First-principles data

1. monoclinic Li2OsRuF12 (space group C2, #5): SevenNet-0 (machine-learned potential) (remark: without LO-TO splitting) highest optical phonon frequency at Γ 629 1/cm
2. rhombohedral Mg4PdCu2 (space group R-3m, #166): BEEF-vdW density of electronic states g(E) within roughly 0.2 eV on either side of the Fermi level 0.378 states/eV per atom
3. monoclinic ordered Y3Sc0.5In0.5N4 (space group P2/m, #10): MACE-MPA-0 (machine-learned potential) lowest optical phonon frequency at Γ (imaginary shown as negative) 85.53 1/cm
4. cubic Ti3ZrO (space group Pm-3m, #221): MACE-MPA-0 (machine-learned potential) formation energy -1.07 eV per atom
5. tetragonal SnWS4 (space group P-4m2, #115), on the lattice of TiSnS4: DFT-r2SCAN mean nearest-neighbour distance 2.487 Å, ⟨d⟩ from the W site to its 6 NNs 2.477 Å
6. cubic Ca6AlSnO2 (space group Fm-3m, #225), +1.5% biaxial strain in the (001) plane: SOGGA theoretical bandgap 0.00 eV
7. MgCu2SiSe4 (space group Pmn21), +1% uniaxial strain along [010]: DFT-HSE06 atomic volume 22.4 Å3/atom [experiment: unstrained MgCu2SiSe4 (Pmn21): volume = 21.98 Å³/atom (293 K, diffraction)]
8. tetragonal In3Se (space group I4/mmm, #139): PBEsol+SOC density of electronic states g(E) within roughly 0.2 eV on either side of the Fermi level 0.342 states/eV per atom
9. tetragonal GeO2 (space group I4/m, #87): DFT-r2SCAN (remark: doubtful) hole eff. mass (directional harmonic avg.) 7.059 m0
10. monoclinic Ta3SnGe5 (space group C2, #5): MACE-MPA-0 (machine-learned potential) (remark: without LO-TO splitting) highest optical phonon frequency at Γ 232 1/cm
11. tetragonal Sc5Ru4Ga (space group P4/mmm, #123): DFT-r2SCAN formation energy -0.64 eV per atom
12. monoclinic Ba5BiPO2 (space group Cm, #8): DFT-r2SCAN (remark: doubtful: two programs disagree under PBEsol) unit-cell parameter a 14.29 Å, mean nearest-neighbour distance 2.712 Å
13. triclinic C2Cl16Si6 (space group P-1, #2), at 4.5 GPa: GW (G0W0@r²SCAN) theoretical smallest direct gap 7.033 eV
14. orthorhombic Sc3FeO6 (space group Cmc2_1, #36), no spin: DFT-PBEsol total energy with respect to the ferromagnetically initialised solution 1472 meV per Fe atom
15. monoclinic ScNiTiSi2 (space group C2/m, #12): vdW-DF2 (remark: doubtful: it includes the strain energy of another functional's geometry) formation energy -0.59 eV per atom
16. orthorhombic ordered Ba0.25Sr0.75Se0.25Te0.75 (space group Amm2, #38), -1% biaxial strain in the (010) plane: GLLB-SC hole eff. mass (directional harmonic avg.) 0.463 m0